Relaxed structures from a DFT study of Ta on Mg's site in MgAl2O4 (Fd-3m)

They can include metastable forms and reference structures, such as a clean host or a free molecule. Learned potentials proposed many of the starting structures, and made any amorphous part.

A periodic cell (Al52Mg25O104Ta, atomic moments summing to 2.1 μB), relaxed in r2SCAN with forces of up to 0.15 eV/Å left:
182
Lattice="12.1271 4.0424 0 4.0424 0 12.1271 0 -12.1271 4.0424" pbc="T T T"
Mg 9.08 1.004 1.006
O 1.903 -2.148 1.917
O 9.983 -2.123 1.908
O 4.169 0.118 1.917
O 12.233 0.088 1.911
Al 2.027 -4.047 2.016
Al 8.076 -2.016 2.021
Al 6.067 -0.004 2.02
Al 12.111 1.959 2.034
O 3.936 -4.152 2.129
O 6.169 -1.911 2.133
O 7.971 -0.111 2.136
O 10.184 2.111 2.146
Mg 7.058 -5.041 3.021
Mg 3.025 -1.003 3.016
Mg 11.095 -1.006 3.031
O 11.971 -5.906 3.807
O 6.168 -8.196 3.927
O 3.931 -5.951 3.929
O 2.133 -4.147 3.928
O 10.197 -4.132 3.929
O 7.967 -1.909 3.934
O 6.17 -0.107 3.935
Al 8.073 -8.087 4.035
Al 2.025 -6.052 4.037
Al 10.047 -6.04 4.026
Al 4.041 -4.035 4.039
Al 12.105 -3.982 4.026
Al 6.057 -2.017 4.043
O 11.998 2.112 3.959
O 8.162 -6.176 4.137
O 4.144 -2.123 4.147
O 12.243 -2.099 4.14
Al 8.077 -0.001 4.05
O 1.897 0.124 4.14
Al 10.091 2.012 4.054
O 4.168 -10.208 4.158
O 1.898 -7.984 4.164
O 10.006 -7.96 4.162
O 5.947 -3.927 4.152
O 9.984 0.107 4.161
O 8.185 1.911 4.163
Mg 5.056 -7.065 5.045
Mg 9.085 -3.021 5.064
Mg 5.06 1.01 5.065
Mg 13.143 1.008 5.058
Ta 0.803 -10.908 5.255
O 8.162 -7.985 5.945
O 9.915 -6.174 5.949
O 1.925 -6.138 5.948
O 5.974 -10.214 5.955
O 4.149 -3.925 5.95
O 12.239 -3.85 5.95
O 5.95 -2.124 5.953
O 8.185 0.111 5.961
O 9.987 1.912 5.963
Al 4.104 -10.09 6.077
Al 10.045 -8.097 6.083
Al 2.035 -8.022 6.085
Al 8.049 -6.06 6.061
Al 6.058 -4.034 6.065
Al 4.041 -2.019 6.059
Al 12.127 -1.984 6.065
Al 2.023 -0.004 6.072
Al 10.097 0.004 6.071
O 2.253 -9.946 6.221
O 11.967 -8.317 6.219
O 3.953 -8.164 6.19
O 6.158 -5.946 6.175
O 7.961 -4.149 6.166
O 2.131 -1.909 6.173
O 10.214 -1.897 6.168
O 3.93 -0.112 6.168
O 12.015 -0.093 6.178
Mg 11.178 -5.114 7.01
Mg 7.069 -9.094 7.092
Mg 3.041 -5.036 7.084
Mg 7.076 -1.017 7.083
O 3.953 -9.977 8.004
O 2.132 -8.175 7.992
O 10.195 -8.195 7.991
O 7.962 -5.956 7.974
O 6.174 -4.148 7.972
O 3.932 -1.914 7.97
O 12.022 -1.895 7.976
O 10.216 -0.109 7.975
Al 2.033 -10.083 8.143
Al 4.053 -8.07 8.096
Al 12.102 -8.098 8.144
Al 6.06 -6.052 8.093
Al 8.099 -4.049 8.073
Al 10.115 -2.034 8.075
Al 4.046 -0.006 8.076
Al 12.123 0.007 8.091
Al 14.15 2.024 8.089
O 5.958 -7.963 8.205
O 4.152 -6.161 8.202
O 10.022 -3.957 8.168
O 8.208 -2.143 8.186
O 5.953 0.112 8.19
O 14.037 0.118 8.198
O 12.239 1.915 8.2
O 12.236 -6.174 8.274
Mg 9.084 -7.059 9.104
Mg 5.052 -3.034 9.091
Mg 13.123 -3.02 9.104
Mg 9.098 1.013 9.089
O 4.153 -7.961 10.002
O 12.24 -7.987 10.027
O 5.953 -6.162 10.004
O 14.048 -6.179 10.026
O 8.206 -3.938 9.981
O 10.002 -2.142 9.982
O 4.147 0.115 9.975
O 12.235 0.115 10
O 14.042 1.92 10.001
Al 8.08 -10.103 10.112
Al 6.064 -8.073 10.112
Al 4.04 -6.054 10.108
Al 12.123 -6.062 10.14
Al 10.113 -4.05 10.09
Al 8.088 -2.024 10.1
Al 6.067 -0.002 10.109
Al 14.145 0.008 10.107
Al 12.129 2.024 10.105
O 6.175 -9.987 10.217
O 7.973 -8.189 10.222
O 10.211 -5.957 10.228
O 3.928 -4.147 10.214
O 12.02 -4.149 10.227
O 6.179 -1.926 10.2
O 14.253 -1.902 10.215
O 7.991 -0.114 10.2
O 10.217 2.132 10.21
Mg 3.031 -9.074 11.119
Mg 11.105 -9.104 11.131
Mg 7.081 -5.041 11.114
Mg 11.105 -1.011 11.108
Mg 15.173 3.039 11.121
O 7.976 -9.99 12.019
O 6.172 -8.19 12.017
O 14.26 -8.197 12.019
O 3.925 -5.948 12.013
O 12.011 -5.949 12.031
O 10.212 -4.152 12.015
O 7.989 -1.925 12.009
O 6.209 -0.146 11.978
O 14.253 -0.106 12.017
O 12.018 2.134 12.012
Al 6.069 -10.104 12.121
Al 8.081 -8.08 12.132
Al 10.098 -6.059 12.131
Al 4.041 -4.045 12.12
Al 12.117 -4.032 12.128
Al 6.065 -2.013 12.124
Al 14.138 -2.012 12.124
Al 8.077 0 12.124
Al 10.11 2.019 12.117
O 4.151 -10.212 12.213
O 9.991 -7.972 12.242
O 8.188 -6.17 12.239
O 5.952 -3.933 12.237
O 14.028 -3.919 12.232
O 4.144 -2.146 12.243
O 12.226 -2.12 12.235
O 9.998 0.112 12.237
Mg 5.055 -7.059 13.128
Mg 13.131 -7.079 13.132
Mg 9.098 -3.033 13.136
O 5.949 -10.209 14.019
O 8.187 -7.977 14.044
O 9.989 -6.174 14.039
O 12.226 -3.922 14.036
Al 4.03 -10.092 14.084
Al 10.099 -8.086 14.148
Al 8.083 -6.065 14.148
Al 14.136 -4.029 14.136
O 3.916 -8.165 14.235
O 14.232 -5.935 14.235
O 12.015 -8.194 14.258
O 6.176 -5.955 14.258
Mg 7.067 -9.108 15.163

A periodic cell (Al52Mg25O104Ta, charge +2, atomic moments summing to 0.8 μB), relaxed in r2SCAN:
182
Lattice="12.1271 4.0424 0 4.0424 0 12.1271 0 -12.1271 4.0424" pbc="T T T"
Mg 9.097 1.005 1.006
O 1.907 -2.128 1.902
O 10.001 -2.139 1.916
O 4.13 0.12 1.903
O 12.242 0.084 1.906
Al 2.033 -4.063 2.026
Al 8.087 -2.024 2.024
Al 6.082 -0.007 2.029
Al 12.123 1.936 2.029
O 3.933 -4.152 2.132
O 6.171 -1.908 2.13
O 7.983 -0.11 2.131
O 10.233 2.138 2.121
Mg 7.063 -5.048 3.03
Mg 11.104 -1.01 3.033
Mg 3.052 -1.037 3.052
O 6.166 -8.199 3.934
O 3.931 -5.953 3.935
O 12.04 -5.928 3.949
O 10.23 -4.157 3.943
O 2.134 -4.143 3.929
O 7.978 -1.908 3.932
O 6.172 -0.104 3.927
O 12.029 2.137 3.919
Al 8.072 -8.087 4.035
Al 2.032 -6.042 4.04
Al 10.042 -6.048 4.044
Al 4.052 -4.042 4.048
Al 12.12 -3.955 4.036
Al 6.071 -2.022 4.047
Al 8.088 0.003 4.041
Al 10.105 2.017 4.046
O 1.905 0.121 4.131
O 10.002 0.119 4.15
O 8.205 1.92 4.144
O 4.129 -10.226 4.159
O 1.904 -7.978 4.163
O 10.023 -7.962 4.16
O 8.184 -6.173 4.158
O 5.958 -3.932 4.157
O 4.163 -2.135 4.16
O 12.241 -2.104 4.159
Ta 1.009 -11.117 5.049
Mg 5.051 1.013 5.047
Mg 5.055 -7.067 5.053
Mg 9.09 -3.025 5.057
Mg 13.142 1.009 5.061
O 5.965 -10.218 5.948
O 8.186 -7.972 5.949
O 10.022 -6.182 5.949
O 12.241 -3.934 5.95
O 8.198 0.12 5.947
O 10.002 1.923 5.947
O 1.908 -6.146 5.955
O 4.155 -3.93 5.957
O 5.958 -2.129 5.956
Al 4.105 -10.094 6.063
Al 10.045 -8.096 6.064
Al 2.026 -7.999 6.075
Al 8.071 -6.055 6.075
Al 6.065 -4.039 6.067
Al 4.05 -2.024 6.066
Al 12.115 -1.994 6.077
Al 2.027 -0.005 6.079
Al 10.104 0.008 6.067
O 2.106 -9.976 6.157
O 3.916 -8.202 6.164
O 12.043 -8.215 6.158
O 6.172 -5.953 6.176
O 7.983 -4.154 6.178
O 2.133 -1.904 6.172
O 10.213 -1.907 6.174
O 3.929 -0.106 6.167
O 12.013 -0.099 6.179
Mg 7.075 -9.095 7.079
Mg 3.038 -5.035 7.082
Mg 11.093 -5.021 7.101
Mg 7.083 -1.007 7.059
O 3.908 -10.003 7.95
O 2.12 -8.201 7.962
O 10.241 -8.187 7.952
O 7.98 -5.957 7.975
O 6.174 -4.155 7.977
O 3.934 -1.904 7.979
O 12.012 -1.909 7.976
O 10.21 -0.104 7.978
Al 4.044 -8.078 8.085
Al 6.062 -6.064 8.084
Al 8.077 -4.037 8.092
Al 10.098 -2.009 8.091
Al 4.037 -0.004 8.071
Al 12.123 0.006 8.091
Al 14.145 2.017 8.086
Al 2.019 -10.092 8.151
Al 12.128 -8.098 8.152
O 5.946 -7.981 8.185
O 4.146 -6.179 8.188
O 12.242 -6.183 8.175
O 9.984 -3.917 8.209
O 8.184 -2.12 8.204
O 5.951 0.113 8.18
O 14.036 0.111 8.195
O 12.237 1.914 8.198
Mg 9.1 -7.077 9.095
Mg 5.051 -3.037 9.09
Mg 13.133 -3.023 9.098
Mg 9.093 1.012 9.099
O 4.146 -7.984 9.984
O 12.241 -7.974 10.01
O 5.947 -6.183 9.989
O 14.034 -6.175 10.009
O 8.186 -3.927 10.005
O 9.988 -2.121 10.008
Al 6.065 -0.013 10.039
O 4.16 0.122 10.019
O 12.236 0.109 9.999
O 14.034 1.903 9.992
Al 8.088 -10.101 10.101
Al 6.063 -8.087 10.1
Al 4.038 -6.069 10.1
Al 12.117 -6.056 10.123
Al 10.102 -4.037 10.115
Al 8.087 -2.026 10.105
Al 14.145 -0.007 10.103
Al 12.127 2.018 10.102
O 6.174 -9.995 10.205
O 7.975 -8.194 10.211
O 10.218 -5.953 10.212
O 3.934 -4.155 10.215
O 12.019 -4.153 10.213
O 6.164 -1.904 10.229
O 14.258 -1.915 10.216
O 7.951 -0.101 10.24
O 10.214 2.131 10.221
Mg 3.031 -9.086 11.116
Mg 11.114 -9.099 11.13
Mg 7.078 -5.076 11.105
Mg 11.133 -1.018 11.118
Mg 15.141 3.006 11.097
O 7.973 -9.997 12.018
O 6.172 -8.2 12.017
O 14.263 -8.19 12.027
O 3.931 -5.968 12.013
O 12.02 -5.953 12.023
O 10.218 -4.152 12.018
O 7.96 -1.904 12.027
O 6.151 -0.131 12.034
O 14.262 -0.113 12.019
O 12.026 2.137 12.019
Al 6.075 -10.099 12.107
Al 8.09 -8.081 12.121
Al 10.106 -6.063 12.129
Al 4.035 -4.07 12.115
Al 12.127 -4.044 12.131
Al 6.072 -2.108 12.116
Al 14.149 -2.028 12.127
Al 8.15 -0.014 12.127
Al 10.12 2.026 12.118
O 4.158 -10.216 12.225
O 9.999 -7.973 12.237
O 8.197 -6.174 12.236
O 5.953 -3.961 12.237
O 14.043 -3.942 12.247
O 4.16 -2.129 12.243
O 12.243 -2.138 12.244
O 10.011 0.111 12.241
Mg 5.059 -7.072 13.133
Mg 13.138 -7.07 13.144
Mg 9.1 -3.038 13.139
O 8.202 -7.969 14.03
O 9.999 -6.173 14.04
O 12.243 -3.939 14.047
O 5.948 -10.225 14.06
Al 4.044 -10.09 14.082
Al 10.108 -8.081 14.143
Al 8.094 -6.063 14.145
Al 14.145 -4.036 14.147
O 3.942 -8.198 14.273
O 12.022 -8.192 14.265
O 6.176 -5.962 14.265
O 14.282 -5.959 14.283
Mg 7.094 -9.067 15.14

A periodic cell (Al24Mg11O48Ta, charge -2, atomic moments summing to 1.9 μB), relaxed in r2SCAN with forces of up to 0.45 eV/Å left:
84
Lattice="-8.0847 -4.0424 4.0424 -4.0424 4.0424 8.0847 -4.0424 8.0847 -4.0424" pbc="T T T"
Al -3.945 5.983 -1.958
O -5.872 6.21 -1.908
O -9.985 3.898 -0.164
O -5.877 7.982 -0.151
Al -8.126 4.075 -0.018
Al -6.06 6.075 -0.007
O -4.157 6.073 -0.017
O -4.027 1.906 0.142
Al -1.999 1.89 0.145
O -6.222 4.177 0.102
O -7.993 5.992 0.084
Mg -7.087 9.117 0.934
Mg -7.09 1.052 0.989
Ta -11.629 5.091 0.988
O -10.099 1.753 1.9
O -8.024 4.192 1.899
O -6.217 5.988 1.895
Al -2.158 0.047 1.996
O -4.119 0.068 1.978
Al -4.204 2.011 2.049
Al -6.122 4.089 2.027
Al -8.121 6.101 2.008
O -8.16 -0.096 2.063
O -2.432 1.929 2.052
O -6.049 2.194 2.149
O -4.24 3.964 2.118
O -8.163 8.02 2.144
O -9.978 6.258 2.172
O -11.571 3.667 2.38
Mg -9.229 3.096 2.986
Mg -5.042 7.047 3.006
Mg -5.308 -1.079 3.117
O -7.277 -1.619 3.661
O -5.99 4.014 3.937
O -9.877 -0.188 3.968
Al -7.974 0.067 4.025
O -4.225 2.196 3.963
Al -4.036 4.045 4.009
O -8.176 6.2 3.955
O -9.963 8.027 3.978
O -7.997 1.993 4.148
Al -6.087 2.146 4.116
Al -12.045 4.003 4.098
Al -10.089 6.1 4.069
Al -8.048 8.085 4.053
O -6.152 8.136 4.136
O -6.067 0.338 4.232
O -11.984 5.945 4.174
O -7.927 9.96 4.195
O -10.124 4.212 4.279
Mg -11.122 9.171 5.049
Mg -11.066 0.907 5.073
Mg -7.079 5.084 5.124
O -3.88 4.148 5.895
O -7.924 0.191 5.953
O -6.166 2.05 6.037
O -12.008 4.151 5.969
O -10.222 5.997 5.997
O -7.919 8.137 5.995
Al -6.03 0.106 6.101
O -10.005 2.132 6.136
Al -8.074 2.076 6.067
Al -10.098 4.068 6.091
O -14.021 6.14 6.139
Al -12.114 6.077 6.051
O -12.214 7.976 6.143
O -8.235 3.968 6.203
O -5.841 6.122 6.231
Mg -9.042 -1.136 6.914
Mg -9.113 7.101 7.109
Mg -5.002 3.19 7.221
O -8.244 2.108 7.935
O -12.233 6.185 7.946
Al -10.093 1.938 7.995
O -10.068 3.918 7.961
O -10.205 0.023 8.073
O -11.998 1.892 8.147
Al -8.226 4.026 8.132
Al -14.124 6.034 8.077
O -6.459 4.026 8.218
O -10.095 1.822 9.8
Al -10.075 -0.039 10.025
Al -12.003 2.024 10.065
Al -14.068 3.963 10.118

A periodic cell (Al52Mg25O104Ta, charge +2, atomic moments summing to 0.8 μB), relaxed in r2SCAN with forces of up to 0.11 eV/Å left:
182
Lattice="12.1271 4.0424 0 4.0424 0 12.1271 0 -12.1271 4.0424" pbc="T T T"
Mg 9.1 1.004 1.01
O 1.907 -2.131 1.907
O 10 -2.139 1.915
O 4.139 0.113 1.906
O 12.243 0.08 1.907
Al 2.036 -4.065 2.025
Al 8.085 -2.025 2.023
Al 6.078 -0.009 2.027
Al 12.128 1.927 2.043
O 3.934 -4.154 2.132
O 6.172 -1.912 2.129
O 7.983 -0.111 2.131
O 10.24 2.141 2.126
Mg 7.063 -5.051 3.03
Mg 11.103 -1.013 3.032
Mg 3.049 -1.031 3.051
O 6.17 -8.199 3.937
O 3.932 -5.957 3.936
O 12.064 -5.921 3.901
O 10.237 -4.165 3.938
O 2.134 -4.147 3.93
O 7.979 -1.912 3.931
O 6.174 -0.109 3.929
O 12.024 2.125 3.935
Al 8.073 -8.092 4.036
Al 10.043 -6.051 4.031
Al 2.034 -6.046 4.042
Al 4.053 -4.045 4.047
Al 12.126 -3.952 4.022
Al 6.07 -2.025 4.045
Al 8.087 -0.002 4.041
O 8.206 1.916 4.143
Al 10.104 2.01 4.052
O 4.138 -10.222 4.158
O 1.905 -7.98 4.159
O 10.044 -7.963 4.165
O 8.191 -6.177 4.157
O 5.958 -3.935 4.156
O 4.161 -2.138 4.158
O 12.241 -2.106 4.158
O 1.904 0.111 4.15
O 10.001 0.113 4.15
Mg 5.052 1.008 5.047
Ta 0.929 -11.118 5.054
Mg 5.05 -7.076 5.056
Mg 9.093 -3.031 5.053
Mg 13.145 1 5.068
O 10.043 -6.186 5.944
O 12.239 -3.948 5.941
O 8.198 0.115 5.946
O 5.962 -10.22 5.952
O 8.193 -7.973 5.95
O 1.904 -6.157 5.957
O 4.155 -3.935 5.956
O 5.959 -2.135 5.955
O 10.001 1.916 5.951
Al 4.09 -10.109 6.064
Al 10.046 -8.099 6.076
Al 2.019 -8.018 6.073
Al 8.072 -6.057 6.074
Al 6.065 -4.043 6.064
Al 4.05 -2.029 6.066
Al 12.115 -2.002 6.078
Al 2.029 -0.009 6.086
Al 10.104 0.002 6.068
Al 8.089 2.022 6.058
O 2.105 -10.015 6.157
O 3.906 -8.213 6.164
O 12.064 -8.229 6.205
O 6.174 -5.958 6.173
O 7.986 -4.159 6.176
O 2.133 -1.91 6.176
O 10.213 -1.915 6.175
O 3.931 -0.112 6.167
O 12.012 -0.107 6.181
Mg 7.075 -9.099 7.077
Mg 3.035 -5.042 7.079
Mg 11.096 -5.021 7.11
Mg 7.081 -1.011 7.057
O 3.906 -10.009 7.957
O 2.113 -8.212 7.962
O 10.238 -8.192 7.963
O 7.984 -5.96 7.971
O 6.175 -4.159 7.974
O 3.934 -1.909 7.98
O 12.01 -1.917 7.978
O 10.209 -0.109 7.979
Al 4.041 -8.085 8.083
Al 6.061 -6.069 8.081
Al 8.076 -4.039 8.093
Al 10.095 -2.012 8.094
Al 4.04 -0.01 8.067
Al 12.123 0 8.092
Al 14.145 2.011 8.085
Al 2.02 -10.102 8.153
Al 12.126 -8.11 8.179
O 5.945 -7.984 8.182
O 4.145 -6.183 8.185
O 12.239 -6.192 8.183
O 9.981 -3.919 8.212
O 8.181 -2.123 8.204
O 5.951 0.111 8.176
O 14.035 0.105 8.195
O 12.237 1.908 8.2
Mg 9.098 -7.077 9.1
Mg 5.056 -3.039 9.089
Mg 13.134 -3.028 9.1
Mg 9.094 1.011 9.1
O 4.146 -7.984 9.982
O 12.238 -7.977 10.026
O 5.949 -6.183 9.986
O 14.03 -6.178 10.014
O 8.181 -3.926 10.007
O 9.983 -2.122 10.01
Al 6.065 -0.006 10.038
O 4.159 0.126 10.012
O 12.236 0.104 10
O 14.033 1.899 9.992
Al 6.064 -8.089 10.097
Al 4.04 -6.07 10.098
Al 12.115 -6.056 10.129
Al 10.098 -4.036 10.118
Al 8.082 -2.023 10.107
Al 14.145 -0.01 10.102
Al 12.127 2.013 10.104
O 6.176 -9.997 10.201
O 7.976 -8.197 10.21
O 10.216 -5.953 10.215
O 3.935 -4.154 10.214
O 12.016 -4.154 10.214
O 6.156 -1.897 10.231
O 14.259 -1.917 10.215
O 7.95 -0.099 10.234
O 10.217 2.13 10.221
Mg 3.029 -9.085 11.111
Mg 11.109 -9.106 11.137
Mg 7.074 -5.074 11.109
Mg 11.128 -1.018 11.12
Mg 15.146 3.001 11.088
O 7.976 -9.999 12.015
O 6.173 -8.201 12.011
O 14.265 -8.196 12.029
O 3.932 -5.967 12.01
O 12.016 -5.951 12.026
O 10.214 -4.151 12.021
O 7.95 -1.895 12.029
O 6.148 -0.093 12.035
O 14.264 -0.113 12.019
O 12.029 2.136 12.022
Al 6.077 -10.101 12.101
Al 8.089 -8.084 12.121
Al 10.103 -6.064 12.132
Al 4.037 -4.069 12.115
Al 12.124 -4.043 12.132
Al 6.065 -2.092 12.12
Al 14.149 -2.027 12.126
Al 8.134 -0.002 12.127
Al 10.117 2.023 12.122
O 4.157 -10.218 12.21
O 9.998 -7.974 12.24
O 8.195 -6.176 12.237
O 5.95 -3.955 12.237
O 14.04 -3.941 12.242
O 12.242 -2.138 12.243
O 10.007 0.111 12.239
O 4.158 -2.121 12.252
Mg 5.064 -7.07 13.126
Mg 13.136 -7.074 13.139
Mg 9.093 -3.032 13.137
O 5.949 -10.219 14.04
O 8.2 -7.973 14.032
O 9.998 -6.176 14.041
O 12.243 -3.94 14.047
Al 4.044 -10.084 14.057
Al 10.108 -8.083 14.145
Al 8.093 -6.066 14.147
Al 14.144 -4.036 14.139
O 3.938 -8.192 14.257
O 12.027 -8.195 14.268
O 6.177 -5.963 14.264
O 14.281 -5.96 14.272
Mg 7.09 -9.078 15.141

A periodic cell (Al24Mg11O48Ta, charge +3), relaxed in HSE06 with forces of up to 0.11 eV/Å left:
84
Lattice="-8.0847 -4.0424 4.0424 -4.0424 4.0424 8.0847 -4.0424 8.0847 -4.0424" pbc="T T T"
Al -4.038 5.947 -2.021
O -5.914 6.196 -1.933
O -4.121 6.206 -0.151
O -5.916 7.989 -0.145
Al -2.118 2.013 -0.002
O -10.053 3.981 -0.05
Al -7.98 4.045 -0.005
Al -6.036 6.074 -0.018
O -3.952 1.898 0.118
O -6.138 4.171 0.099
O -7.973 5.956 0.103
Mg -7.079 1.009 1.018
Ta -11.118 5.056 1.006
Mg -7.073 9.094 1.002
O -3.95 0.116 1.902
O -10.218 1.897 1.905
O -2.111 1.894 1.896
O -7.983 4.175 1.889
O -6.136 5.961 1.884
Al -2.115 -0.003 2.015
Al -4.059 2.027 2.024
Al -6.035 4.04 2.019
Al -7.978 6.069 2.012
O -5.963 2.14 2.129
O -4.14 3.925 2.115
O -12.173 3.983 2.071
O -10.051 6.124 2.068
O -8.221 7.944 2.113
O -8.181 -0.148 2.158
Mg -5.051 -0.99 3.009
Mg -9.08 3.035 3.043
Mg -5.032 7.054 3.029
O -9.964 -0.148 3.941
O -4.152 2.131 3.928
O -5.944 3.95 3.919
O -8.229 6.149 3.894
O -10.01 7.944 3.902
O -8.138 -1.967 3.984
Al -8.085 0.102 4.037
Al -6.057 2.047 4.028
Al -4.045 4.034 4.016
Al -8.092 8.051 4.03
Al -12.127 4.046 4.142
O -10.233 4.175 4.14
O -12.019 5.957 4.15
Al -10.11 6.069 4.146
O -6.185 0.101 4.158
O -7.968 1.939 4.155
O -6.176 8.139 4.157
O -7.965 9.981 4.158
Mg -11.104 1.009 5.043
Mg -7.072 5.05 5.05
Mg -11.12 9.094 5.05
O -7.964 0.1 5.937
O -6.183 1.938 5.94
O -7.966 8.139 5.946
O -12.024 4.171 5.984
O -3.917 4.156 5.967
O -10.239 5.961 5.988
Al -6.065 0.103 6.058
Al -8.094 2.047 6.066
Al -10.103 4.04 6.088
Al -12.141 6.074 6.087
Al -6.05 8.046 6.072
O -9.993 2.14 6.16
O -8.204 3.95 6.178
O -5.918 6.142 6.205
O -14.056 6.196 6.208
O -12.268 7.989 6.206
Mg -9.113 -0.99 7.071
Mg -5.065 3.02 7.057
Mg -9.093 7.054 7.091
O -8.194 2.13 7.971
O -10.008 3.925 7.983
O -12.274 6.206 8.001
Al -10.098 2.027 8.064
Al -8.106 4.034 8.078
Al -14.144 5.948 8.084
O -10.22 0.116 8.172
O -12.005 1.898 8.17
O -6.155 4.156 8.205
Al -10.107 -0.004 10.006
O -10.227 1.893 10.012
Al -12.124 2.013 10.004

A periodic cell (Al24Mg11O48Ta, charge +2, net moment 1 μB), relaxed in HSE06:
84
Lattice="-8.0847 -4.0424 4.0424 -4.0424 4.0424 8.0847 -4.0424 8.0847 -4.0424" pbc="T T T"
Al -4.046 5.975 -2.018
O -5.937 6.174 -1.922
O -10.017 3.913 -0.088
O -4.14 6.177 -0.13
O -5.93 7.975 -0.136
Al -2.081 2.028 0
Al -8.021 4.03 -0.003
Al -6.052 6.062 -0.012
O -3.938 1.907 0.116
O -6.159 4.156 0.106
O -7.985 5.948 0.105
Mg -7.071 1.011 1.012
Ta -11.122 5.05 1.001
Mg -7.07 9.09 0.998
O -3.935 0.118 1.902
O -10.219 1.902 1.904
O -2.106 1.9 1.902
O -7.99 4.165 1.896
O -6.157 5.956 1.893
Al -2.078 -0.011 2.015
Al -4.047 2.029 2.025
Al -6.048 4.04 2.021
Al -8.021 6.071 2.012
O -8.189 -0.12 2.141
O -5.956 2.138 2.131
O -12.209 3.912 2.108
O -4.144 3.93 2.125
O -10.021 6.185 2.103
O -8.206 7.964 2.12
Mg -5.044 -0.989 3.013
Mg -9.083 3.024 3.039
Mg -5.039 7.059 3.026
O -9.98 -0.12 3.933
O -4.149 2.134 3.931
O -5.947 3.945 3.926
O -8.219 6.16 3.904
O -10.003 7.964 3.917
O -8.17 -1.894 3.951
Al -8.088 0.08 4.034
Al -6.055 2.039 4.032
Al -4.045 4.041 4.031
Al -8.09 8.064 4.033
Al -12.125 4.03 4.103
O -10.226 4.165 4.134
O -12.018 5.948 4.138
Al -10.111 6.072 4.102
O -6.179 0.108 4.154
O -7.967 1.932 4.156
O -6.176 8.155 4.153
O -7.968 9.986 4.154
Mg -7.073 5.058 5.05
Mg -11.109 1.01 5.052
Mg -11.124 9.09 5.053
O -7.968 0.107 5.944
O -6.18 1.929 5.943
O -7.97 8.155 5.947
O -12.016 4.156 5.964
O -3.923 4.16 5.972
O -10.23 5.956 5.967
Al -6.06 0.076 6.062
Al -8.09 2.039 6.067
Al -10.101 4.041 6.074
Al -12.135 6.062 6.07
Al -6.055 8.064 6.067
O -9.991 2.138 6.167
O -8.196 3.945 6.175
O -14.045 6.174 6.185
O -5.928 6.16 6.194
O -12.259 7.975 6.192
Mg -9.109 -0.989 7.079
Mg -5.063 3.017 7.059
Mg -9.097 7.059 7.084
O -8.191 2.134 7.973
O -9.997 3.93 7.979
O -12.254 6.178 7.982
Al -10.098 2.029 8.075
Al -8.091 4.041 8.078
Al -14.141 5.975 8.077
O -10.221 0.118 8.187
O -12.006 1.907 8.184
O -6.149 4.16 8.2
Al -10.108 -0.011 10.044
O -10.221 1.9 10.016
Al -12.122 2.029 10.041

A periodic cell (Al24Mg11O48Ta, charge +1, net moment 2 μB), relaxed in HSE06:
84
Lattice="-8.0847 -4.0424 4.0424 -4.0424 4.0424 8.0847 -4.0424 8.0847 -4.0424" pbc="T T T"
Al -4.051 6.021 -2.015
O -5.96 6.168 -1.908
O -9.955 3.894 -0.148
O -4.156 6.169 -0.109
O -5.959 7.968 -0.108
Al -2.066 2.031 -0.014
Al -8.038 4.03 -0.012
Al -6.063 6.061 -0.001
O -3.939 1.908 0.109
O -6.163 4.151 0.111
O -7.984 5.946 0.113
Mg -7.066 1.009 1.005
Ta -11.119 5.054 1.003
Mg -7.074 9.095 1.007
O -3.935 0.116 1.901
O -10.22 1.923 1.902
O -2.119 1.907 1.902
O -7.982 4.154 1.905
O -6.163 5.948 1.908
Al -2.062 -0.009 2.027
Al -4.044 2.025 2.021
Al -6.058 4.036 2.024
Al -8.039 6.07 2.029
O -8.199 -0.103 2.122
O -5.953 2.129 2.132
O -4.15 3.927 2.131
O -8.189 7.979 2.134
O -12.273 3.895 2.164
O -9.956 6.206 2.164
Mg -5.039 -1.001 3.017
Mg -9.082 3.02 3.04
Mg -5.049 7.072 3.029
O -8.234 -1.874 3.891
O -10.001 -0.102 3.923
O -4.151 2.129 3.93
O -5.951 3.93 3.931
O -8.189 6.176 3.933
O -9.989 7.978 3.933
Al -8.093 0.042 4.03
Al -6.058 2.021 4.035
Al -4.046 4.039 4.037
Al -8.083 8.085 4.04
Al -12.135 4.031 4.083
O -10.218 4.154 4.139
O -12.01 5.946 4.138
Al -10.093 6.07 4.083
O -6.173 8.188 4.15
O -6.176 0.094 4.153
O -7.967 1.913 4.155
O -7.969 10.008 4.154
Mg -7.073 5.049 5.05
Mg -11.115 9.095 5.048
Mg -11.119 1.01 5.056
O -7.97 0.094 5.946
O -6.178 1.912 5.945
O -7.973 8.188 5.948
O -12.011 4.151 5.958
O -3.927 4.156 5.963
O -10.214 5.948 5.958
Al -6.054 0.038 6.068
Al -8.087 2.021 6.065
Al -10.099 4.036 6.064
Al -12.123 6.061 6.06
Al -6.063 8.086 6.059
O -9.991 2.129 6.169
O -8.193 3.93 6.171
O -14.03 6.169 6.164
O -5.957 6.178 6.165
O -12.23 7.968 6.164
Mg -9.107 -1.001 7.083
Mg -5.064 3.021 7.059
Mg -9.094 7.071 7.072
O -8.193 2.129 7.971
O -9.992 3.927 7.972
O -12.23 6.167 7.966
Al -10.102 2.025 8.078
Al -8.086 4.038 8.076
Al -14.136 6.021 8.072
O -10.221 0.116 8.188
O -12.013 1.908 8.184
O -6.161 4.156 8.195
O -10.22 1.906 10.006
Al -10.095 -0.009 10.061
Al -12.137 2.031 10.058
